formula	space group	system	method	remark	highest-frequency Γ mode without LO–TO splitting [cm⁻¹]	measured
In$_{2}$GaP$_{2}$As	P$\bar{3}$m1	-	PET-MAD-S 1.6 (machine-learned potential)	without LO-TO splitting	253	-
rock-salt sodium bromide	-	-	AM05	without LO-TO splitting	125	NaBr (Fm-3m): highest zone-centre phonon = 135 cm⁻¹ (film, far-infrared transmission)
Al$_{4}$TeSe$_{2}$S	P3m1	-	SevenNet-l3i5+D3(BJ) (machine-learned potential)	without LO-TO splitting	519	-
CaMnPBr	P4/mmm	-	MACE-MPA-0 (machine-learned potential)	not the ground state; without LO-TO splitting	297	-
ordered Si$_{1.5}$Ge$_{0.5}$C	I$\bar{4}$m2	-	DFT-LDA	without LO-TO splitting	745	-
Ti$_{2}$CdPb	Pmmm	under biaxial strain of +1.5% in the (001) plane, other dimensions fixed	DFT (PBE)	without LO-TO splitting	202	-
YSi2	P6/mmm	+1% biaxial strain in the (0001) plane	PET-OMAD-S (machine-learned potential)	without LO-TO splitting	395	-
La5Pb3Cl	P63/mcm	-	r2SCAN meta-GGA	without LO-TO splitting	201	-
zirconium orthogermanate (ZrGeO$_{4}$)	P$\bar{4}$2$_{1}$m	-	SevenNet-l3i5 (machine-learned potential)	without LO-TO splitting	776	ZrGeO4 (I41/a): highest zone-centre phonon = 802 cm⁻¹ (powder, Raman spectroscopy)
WSO6	P4/mmm	-	PET-OMAD-S (machine-learned potential)	without LO-TO splitting	818	-
CaZn$_{2}$P$_{2}$	P$\bar{3}$m1	-	MACE-MPA-0+D3(BJ) (machine-learned potential)	without LO-TO splitting	301	-
Nb$_{2}$Mo$_{3}$	I4/mmm	-	PET-MAD-S 1.6 (machine-learned potential)	without LO-TO splitting	230	-
CdHg$_{3}$Zn$_{2}$Se$_{6}$	P3m1	-	SevenNet-l3i5 (machine-learned potential)	without LO-TO splitting	190	-
Hg$_{2}$PbS$_{2}$Se	I$\bar{4}$m2	-	PET-OMAD-S (machine-learned potential)	without LO-TO splitting	231	-
Zn$_{2}$InAlO$_{5}$	P6$_{3}$/mmc	-	MACE-MPA-0 (machine-learned potential)	without LO-TO splitting	635	-
copper thiogallate (CuGaS$_{2}$)	P4/mmm	uniaxially strained by +3% along [001], zero transverse strain	CHGNet 0.3.0 (machine-learned potential)	without LO-TO splitting	107	unstrained CuGaS2 (chalcopyrite, I-42d): highest zone-centre phonon = 372 cm⁻¹ (Raman spectroscopy)
YAlN2	R-3m	-	PET-MAD-S 1.6 (machine-learned potential)	without LO-TO splitting	672	-
Cd$_{3}$Zn$_{3}$C$_{2}$S$_{2}$	Cmm2	-	PET-MAD-S 1.6 (machine-learned potential)	without LO-TO splitting	651	-
ordered W$_{0.5}$Mo$_{0.5}$O$_{3}$	P4mm	-	PW91	without LO-TO splitting	995	-
In$_{2}$AlP$_{3}$	P3m1	+2% isotropic strain within the (11$\bar{2}$0) plane	DFT (PBE)	without LO-TO splitting	398	-
CsCl-type LiAg	-	-	DFT (PBEsol)	without LO-TO splitting	338	-
HfPtS$_{4}$	P2/m	-	rVV10	without LO-TO splitting	332	-
PbSnPAs	R3m	same cell size and shape as PbSnPSb	PET-MAD-S 1.6+D3(BJ) (machine-learned potential)	without LO-TO splitting	354	-
Cs$_{4}$HfGeCl$_{12}$	R$\bar{3}$m	-	DFT (PBEsol)	without LO-TO splitting	322	-